Simulation summary

compound & space group & case & functional & remark & result & experimental value \\
\hline
MgGeO$_{3}$ & C2/m, #12 & uniaxially strained by +1.5% along [100] & DFT (PBE) & - & V/N 11.4 Å³ per atom & unstrained MgGeO3 (C2/c): volume = 10.88 Å³/atom (293 K, diffraction) \\
ZrW3Si8 & Amm2 & - & DFT (r2SCAN) & - & calculated energy gap 0.00 eV & - \\
Sn$_{2}$SSe & Amm2, #38 & - & DFT-LDA & - & m$_{h}$* (harmonic average over directions) 0.090 m_e & - \\
WMoO$_{6}$ & P2$_{1}$, #4 & - & PBE0@PBE & - & calculated E$_{g}$^dir 3.637 eV & - \\
HoAgS$_{2}$ & I4$_{1}$/amd, #141 & - & DFT (r2SCAN) & doubtful & DOS within ~0.2 eV of E$_{F}$ 0.294 states/eV per atom; spin polarization P close to the Fermi level -71.96 % & - \\
InAlP$_{2}$ & P3m1, #156 & constrained to the InGaP$_{2}$ lattice & DFT (PBE) & doubtful & m$_{e}$* 0.12 m_e & - \\
TiVFe$_{2}$ & P4/mmm, #123 & (001) in-plane biaxial strain of -1% & MACE-MPA-0 (machine-learned potential) & - & E$_{strain}$ 1.977 meV atom⁻¹; half-trace of the in-plane stress tensor (compression negative) -2.574 GPa & - \\
Sc$_{5}$InAlN$_{7}$ & Cm, #8 & - & revTPSS & doubtful & m$_{e}$* 0.40 m_e & - \\